| Formula | Symmetry | System | Method | Remark | Result | experiment |
|---|---|---|---|---|---|---|
| PbHgO3 | No. 167 | - | r²SCAN | - | hyperbolic window width ΔE 0.00 eV; CIELAB chroma 1; lightness L* 53; a* value 1; b* -1; flat-surface solar absorptance 78 % | - |
| chalcopyrite zinc silicon arsenide | - | - | r²SCAN | - | calculated band-gap energy 1.43 eV | band gap = 1.7 eV (chalcopyrite, 300 K, direct) |
| KLiAl2Sb2 | No. 187 | - | HSE06 | - | calculated band-gap energy 0.57 eV | - |
| ScSe2S | No. 63 | - | r²SCAN | - | hyperbolic window width ΔE 1.96 eV; CIELAB chroma 15; lightness L* 80; a* value 12; b* 9; minimum plasma frequency over polarization directions 0.39 eV | - |
| In3AsSe2S | Cm | - | HSE06+D3 | - | magnetic moment per atom 0.00 μB/atom | - |
| CuZnSn3P5 | No. 1 | - | r2SCAN+rVV10 | - | effective hole mass m_h* along the direction of largest mass 1.29 m0; splitting between the top two valence bands at the VBM 0.06 eV; minimum interband spacing to the next-higher band over near-edge electron states 1.81 eV; minimum energy spacing between the highest and second-highest valence bands near the band edge 0.01 eV; splitting between the spin-up and spin-down conduction band minima 0.00 eV; energy separation between the VBM and the opposite-spin valence band edge 0.00 eV | - |
| Sr2C6P | No. 164 | - | r2SCAN+rVV10, from the optical spectrum | - | plasma frequency ω_p of the free electrons 3.95 eV | - |
| Fe3Pd | No. 225 | - | PBE, from the Fermi surface | - | ⟨ω_p⟩ 5.31 eV | - |
| Na2(BF4)(BH4) | No. 38 | - | r²SCAN | - | mass per unit volume 1.85 g/cm^3; decomposition energy ΔE_d (compound minus competing phases) 19 meV per atom; atomization energy per atom 4.04 eV atom⁻¹ | - |
| K4CO4 | No. 82 | - | r²SCAN | - | magnetic moment per atom 0.00 μB/atom | - |
| Na2ScH4 | R-3m | - | r2SCAN+rVV10 | - | volume 14.5 Å³ per atom | - |
| cubic K2Sn2O3 | - | - | r2SCAN+rVV10 | - | volume 20.2 Å³ per atom | K2Sn2O3 (R-3m): volume = 21.28 Å³/atom (diffraction) |
| Zr5NiPb3 | No. 193 | - | a learned potential, at 300 K with vibrations, on a structure that the potential relaxed and DFT didn't | - | volume at 300 K from a machine-learned potential including vibrational effects 21.38 Å³ per atom | - |
| Bi2Ti2S5 | P-3m1 | - | r2SCAN+D4, for the best-conducting or the mean polarisation | - | first plasmon energy E_p (best-conducting or mean polarisation) 7.27 eV | - |
| TiMo2AlC2 | P63/mmc | - | phonons alone in r2SCAN, at 300 K | - | r2SCAN electron mean free path at 300 K 3.3 nm | - |
| Hf2N2Se | No. 164 | temperature: 300 | Boltzmann equation in PET-MAD, on a structure that the potential relaxed and DFT didn't | - | coherence fraction κ_C/κ_L at 300 K (MLIP, BTE) 1 %; relative weight of the four-phonon channel in the scattering of phonons that carry heat, from MLIP-based Boltzmann transport at 300 K 12 %; phonon mean free path at 50% cumulative lattice thermal conductivity at 300 K (BTE, machine-learning potential) 20.5 nm | - |
| La5Cu4P4O4Cl2 | No. 139 | - | r²SCAN | - | incompressibility 87 GPa | - |
| K2S2O3 | No. 62 | - | r2SCAN+rVV10 | - | volume 18.3 Å³ per atom | - |
| KGeSiH | No. 186 | - | r²SCAN | - | magnetic moment per atom 0.00 μB/atom | - |
| InGaS3 | No. 156 | - | r2SCAN+rVV10 | - | effective hole mass m_h* along the direction of largest mass 13.67 m0; splitting between the top two valence bands at the VBM 0.25 eV; minimum interband spacing to the next-higher band over near-edge electron states 2.05 eV; minimum energy spacing between the highest and second-highest valence bands near the band edge 0.00 eV; splitting between the spin-up and spin-down conduction band minima 0.00 eV; energy separation between the VBM and the opposite-spin valence band edge 0.00 eV | - |
| CsCd4As3 | No. 215 | - | r²SCAN | - | magnetic moment per atom 0.00 μB/atom | - |
| thallium tetrachlorogallate | No. 88 | - | r²SCAN | - | maximum zone-center phonon frequency without the nonanalytic correction 356 1/cm; phonon frequency ω of the strongest Raman-active mode with 120 < ω < 400 cm⁻¹ 335 1/cm; absolute Raman efficiency of the dominant line in the 120–400 cm⁻¹ window 214.8 10⁻⁹ per cm and steradian; total Raman scattering efficiency in the 120–400 cm⁻¹ range (excluding LO modes) 607.0 10⁻⁹ per cm and steradian; Raman area ratio A_peak/A_total (strongest peak within 120–400 cm⁻¹ over full spectrum) 26 % | - |
| PbGe2Br3Cl3 | P1 | - | r2SCAN+rVV10 | without LO-TO splitting | top zone-centre optical mode 279 1/cm | - |
| SbF3 | C2 | - | r2SCAN+rVV10 | - | heat of formation -2.47 eV atom⁻¹ | SbF3 (orthorhombic, Ama2): formation enthalpy = -915.5 kJ/mol (298 K) |
| PbGe3Te4 | No. 160 | - | vdW-DF3-opt2 | - | volume 29.1 Å³ per atom | - |
| Pd2AgCd | I4/mmm | - | PBEsol | - | heat of formation -0.27 eV atom⁻¹ | - |
| orthorhombic lead(II) oxide | - | - | a symmetry test for polarity (on r2SCAN+rVV10's structure) | - | ideal polarisation reversal field 0.0 MV/cm | - |
| RbFeSe2 | No. 122 | - | r2SCANh | - | electronic band gap (r2SCANh hybrid meta-GGA) 1.81 eV; minimum direct gap minus fundamental gap from r2SCANh 0.23 eV | - |
| KAg3O2 | No. 227 | - | r²SCAN | - | calculated Kane parameter E_p for the transition across the lowest direct bandgap 0.00 eV | - |
| Cd3O(OH)4 | No. 164 | - | r2SCAN+rVV10 | - | volume 10.4 Å³ per atom | - |
| wurtzite zinc polonide | - | - | a fit to the RPA's screening (on r2SCAN's bands) | - | screening parameter 1.13 Å⁻¹ | - |
| CaHo3C | No. 221 | - | PET-OMat | - | (∂P/∂T)_V at 300 K (MLIP) 2.80 MPa/K | - |